formula; space group; system; measured; functional; remark; max. atomic spin moment m_s [μB]
orthorhombic MnCdTe₂; #65; +2% (100) biaxial strain; -; PBE+rVV10L+U; -; 4.535
monoclinic Sb₂RuAlO₆; #12; at 12 gigapascals; -; MS2; doubtful; 0.681
orthorhombic NbVO₄; #51; collinear AFM, moments changing sign from one (010) plane to the next; -; HSE; -; 1.562
Cs6Cr2O5; Cm; -; -; GGA-PBE; -; 1.949
monoclinic cobalt tantalate; #12; -; -; GGA-PBEsol; -; 2.598
hexagonal Mn₂S₃O₉; #176; -; -; r²SCAN; -; 4.260
Ni₂CdCl₆; -; two-dimensional (2D) nanosheet, using the MnNi₂Cl₆ cell parameters; -; HSE; -; 1.621
hexagonal VBe₄NaO₇; #186; -; -; PBE+U; -; 0.000
orthorhombic MnCaCO₄; #37; -; -; r²SCAN; -; 4.350
zircon-type lutetium orthovanadate; #141; -; -; r²SCAN; -; 0.000
La2NiTiO6; Fm-3m; -; La2NiTiO6 (P21/c): ordered moment = 2.05 μB (for Ni, 1.5 K, neutron powder diffraction); rVV10+U; -; 1.641
hexagonal V₂SrBa₃O₉; #194; -; -; PBE+U; -; 0.000